r2SCAN meta-GGA predicts that Sr2AlO4 (I4/mmm) (remark: without LO-TO splitting) has a highest Γ-point phonon frequency of 636 cm⁻¹. GGA-PBEsol predicts that strontium dioxide (#63) (+2% biaxial strain parallel to (001), zero out-of-plane strain) (remark: without LO-TO splitting) has a highest Γ-point phonon frequency of 880 cm⁻¹. Experimentally, unstrained SrO2 (I4/mmm) has a highest zone-centre phonon of 865 cm⁻¹ (powder, Raman). PET-OMAD-S (machine-learned potential) gives HfSnGe2O8 (C2/m) (remark: without LO-TO splitting) a highest Γ-point phonon frequency of 784 cm⁻¹. GGA-PBEsol predicts that titanium bismuth selenide (TiBiSe₂) (#187) (remark: without LO-TO splitting) has a highest Γ-point phonon frequency of 345 cm⁻¹. DFT-LDA gives Ge₂NiCl₆ (#147) (remark: without LO-TO splitting) a highest Γ-point phonon frequency of 289 cm⁻¹. r2SCAN meta-GGA gives potassium tin arsenide (KSnAs) (#156) (remark: without LO-TO splitting) a highest Γ-point phonon frequency of 215 cm⁻¹. r2SCAN meta-GGA predicts that Ag₂SiS₃ (#9) (uniaxial [010] strain of -3%, laterally clamped) (remark: without LO-TO splitting) has a highest Γ-point phonon frequency of 591 cm⁻¹. r2SCAN meta-GGA gives BaYB2O6 (R-3) (remark: without LO-TO splitting) a highest Γ-point phonon frequency of 1249 cm⁻¹. r2SCAN meta-GGA predicts that AISe (#166) (ε_[11̄00] = +1.5%, uniaxial) (remark: without LO-TO splitting) has a highest Γ-point phonon frequency of 179 cm⁻¹. Experimentally, unstrained AgInSe2 (I-42d) has a highest zone-centre phonon of 219 cm⁻¹ (single crystal, polarised far-infrared reflectivity at room temperature). r2SCAN meta-GGA gives intermetallic VIr₂Zn (#123) (at 4 gigapascals) (remark: without LO-TO splitting) a highest Γ-point phonon frequency of 307 cm⁻¹. DFT-LDA gives rhombohedral Sb (R-3m) (+0.5% biaxial strain in the (11-20) plane) (remark: without LO-TO splitting) a highest Γ-point phonon frequency of 150 cm⁻¹. Experiment gives unstrained Sb (R-3m) a highest zone-centre phonon of 150.8 cm⁻¹ (single crystal, 290 K, femtosecond pump-probe reflectivity). GGA-PBEsol gives BaB₂PbO₆ (#148) (+3% biaxial strain parallel to (101̄0), zero out-of-plane strain) (remark: without LO-TO splitting) a highest Γ-point phonon frequency of 1168 cm⁻¹. PET-OMat-S (machine-learned potential) gives TiNb2CN2 (P3m1) (remark: without LO-TO splitting) a highest Γ-point phonon frequency of 633 cm⁻¹. HSE06+D3(BJ) predicts that C₆Br₄O₆Ru₂ (#12) (at 1 gigapascals) (remark: without LO-TO splitting) has a highest Γ-point phonon frequency of 2244 cm⁻¹. r2SCAN+D3(BJ) predicts that Zn₂SnSiN₄ (#82) ((001)-plane biaxial strain: -1%) (remark: without LO-TO splitting) has a highest Γ-point phonon frequency of 815 cm⁻¹. MACE-MPA-0 (machine-learned potential) predicts that cadmium zinc telluride (Cd₂Zn₃Te₅) (#119) (shear strain of +1.2% between the [100] and [001] directions) (remark: without LO-TO splitting) has a highest Γ-point phonon frequency of 178 cm⁻¹. GGA-PBEsol predicts that intermetallic Zr₄Al (#87) (remark: without LO-TO splitting) has a highest Γ-point phonon frequency of 249 cm⁻¹. r2SCAN meta-GGA predicts that InGa₃AsSb₃ (#8) (at 3 gigapascals) (remark: without LO-TO splitting) has a highest Γ-point phonon frequency of 190 cm⁻¹. GGA-PBEsol predicts that HfSiO4 (I-4m2) (remark: without LO-TO splitting) has a highest Γ-point phonon frequency of 796 cm⁻¹. When HfSiO4 (I41/amd) is measured, the highest zone-centre phonon is 1022 cm⁻¹ (powder, Raman spectroscopy). DFT-LDA gives Ni2WCu (P4/mmm) (remark: without LO-TO splitting) a highest Γ-point phonon frequency of 283 cm⁻¹. GGA-PBEsol gives Cu2HgSiS2Se2 (Fmm2) (remark: without LO-TO splitting) a highest Γ-point phonon frequency of 457 cm⁻¹. PET-OMAD-S+D3(BJ) (machine-learned potential) predicts that W₂Se₃Te (#187) (remark: without LO-TO splitting) has a highest Γ-point phonon frequency of 306 cm⁻¹. rigid-ion Morse (force field) gives ZrGe₂O₆ (#8) (remark: doubtful; without LO-TO splitting) a highest Γ-point phonon frequency of 922 cm⁻¹. GGA-PBEsol gives intermetallic WPt₃ (#221) (keeping the WNi₃ lattice) (remark: without LO-TO splitting) a highest Γ-point phonon frequency of 302 cm⁻¹.